* In2B2P3As [P-4m2]: OFR2 volume 18 Å³ per atom
* tetragonal NbMoV4 [#119]: HSE06 volume 14 Å³ per atom
* tetragonal ordered Sn0.125Ge0.25Si0.625 [#121]: PET-OMAD-S (machine-learned potential) volume 22 Å³ per atom
* Ba2CaMgN8 [C2]: PBEsol volume 16 Å³ per atom
* MgTiCuZn [F-43m], at 20 GPa: OFR2 volume 13 Å³ per atom
* triclinic ordered BeZn1.5Cd0.5Se1.5S0.5Te [#1]: HSE06 volume 23 Å³ per atom
* YZr2Al6 [P6/mmm]: HISS volume 19 Å³ per atom
* hexagonal gallium arsenide [#194]: LDA volume 18 Å³ per atom [experiment: GaAs (F-43m): volume = 22.59 Å³/atom (diffraction)]